DFT (PBE) predicts that the (100) surface of Sr2CuO2Br2 (I4/mmm) (8.0 Å film) has a work function Φ of 5.26 eV.
DFT-LDA predicts that a (11-20) slab of ZrTi<sub>2</sub>CN<sub>2</sub> (P3m1, No. 156) (t<sub>film</sub> = 9.3 Å) has a work function Φ of 3.17 eV.
WC predicts that a (001) slab of rock-salt tantalum carbide (t<sub>film</sub> = 9.0 Å) has a work function Φ of 3.63 eV. Measurements on it find a work function of 4.3 eV ((001) face, experiment quoted from Aizawa).
r2SCAN meta-GGA predicts that a (111) slab of L12 Ni<sub>3</sub>Pt (Pm-3m, No. 221) (t<sub>film</sub> = 6.3 Å) has a work function Φ of 4.84 eV.